DFT results

trigonal Te [P3_121], [11-20] axis strained uniaxially by -0.75% by DFT-PBE => lowest optical-branch frequency at the BZ center (negative for an imaginary mode) 78.58 cm-1
CSi3 [P3] by DFT-PBE => atomic volume 15 A^3/atom
wurtzite GaN, [1-100] axis strained uniaxially by +2.4% by optB88-vdW => lowest optical-branch frequency at the BZ center (negative for an imaginary mode) 130.5 cm-1
NaI [Fm-3m] by DFT-PBEsol => hole effective mass (harmonic mean over directions) 0.738 m₀
Au [Fm-3m] by DFT-PBE => C44 26.38 GPa, Poisson's ratio (Voigt–Reuss–Hill average) 0.437, speed of sound (longitudinal, polycrystalline) 3.010 km/s, polycrystalline transverse sound velocity 1.005 km/s, Debye characteristic temperature from elastic data 130.1 K; vs experimental value: C44 = 42 GPa (fcc, 298 K), Poisson's ratio = 0.42 (hard drawn), longitudinal speed of sound = 3240 m/s (293 K, hard drawn), transverse speed of sound = 1.2 km/s (approximate), Debye temperature = 165 K (fcc, 0 K, calorimetric)
ordered Mg0.5Cd0.5Ag [Fm-3m] by DFT-PBE => ΔE_f -0.2 eV/atom
TiSnS3Se [P3m1] by PBE+D3(BJ) => lowest optical-branch frequency at the BZ center (negative for an imaginary mode) 31.25 cm-1
SnSiO4 [Cmmm], on the lattice of TiSiO4 by DFT (LDA) => lowest optical-branch frequency at the BZ center (negative for an imaginary mode) -57.93 cm-1, average electronic part of the relative permittivity 3.709, mean long-wavelength refractive index 1.926
TaMoN2Cl2 [P-6m2] by PBE+D3(BJ) => density of states within about 0.2 eV of the Fermi energy 0.701 states/eV per atom
zinc-blende HfC [F-43m], [001] axis strained uniaxially by -1.5% by GLLB-SC => theoretical smallest direct gap 1.148 eV
PtCoTe2 [R-3m] by DFT-PBE => atomic volume 23 A^3/atom
CuBSe2 [P3m1] by DFT-PBEsol => density of states within about 0.2 eV of the Fermi energy 0.263 states/eV per atom, mean Fermi velocity ⟨v_F⟩ 3.604 10⁵ m/s
TiVGe2Si2 [F222], [100] axis strained uniaxially by +1.6% by DFT-PBE => unit-cell edge length a 4.905 angstrom, cell length b 8.335 angstrom, lattice constant c 8.569 angstrom, ρ_calc 5.693 g/cm³, mean NN distance 2.560 angstrom, shortest Si nearest-neighbour distance 2.556 angstrom
ordered Cd0.4Zn0.6S0.6Se0.4 [R3m] by DFT-r2SCAN => average electron effective mass 0.15 m₀
L11 CoPt by SCAN => atomic volume 13 A^3/atom; vs experimental value: CoPt (P4/mmm): volume = 13.34 Å³/atom (diffraction)
CuPt-type In0.5Ga0.5As, -1.5% isotropic strain within the (0001) plane by DFT-PBE => atomic volume 26 A^3/atom
Ca2TiNbSe6 [P-3m1] by DFT-PBE => lowest optical-branch frequency at the BZ center (negative for an imaginary mode) -94.09 cm-1
ordered In0.2Al0.8Sb [R3m] by DFT-PBEsol => ΔE_f -0.1 eV/atom
ordered Ge0.4Si0.6 [R-3m] by DFT-r2SCAN => theoretical smallest direct gap 1.066 eV
Ti2TaCu3 [P3m1], at 15 GPa by DFT-PBEsol => density of states within about 0.2 eV of the Fermi energy 0.946 states/eV per atom
K5RbS6 [Amm2], -1.5% isotropic strain within the (100) plane by HSE06@PBE => theoretical smallest direct gap 2.758 eV
PbSnO2 [R3m], +1.5% biaxial strain in the (0001) plane by DFT-r2SCAN => atomic volume 18 A^3/atom
RbCuH2O2 [C2], at the lattice parameters of KCuH2O2 by DFT-r2SCAN (remark: doubtful) => hole effective mass (harmonic mean over directions) 4.109 m₀
TiTaRuCu [F-43m], under 2 GPa by DFT-PBE => density of states within about 0.2 eV of the Fermi energy 0.796 states/eV per atom, mean Fermi velocity ⟨v_F⟩ 2.677 10⁵ m/s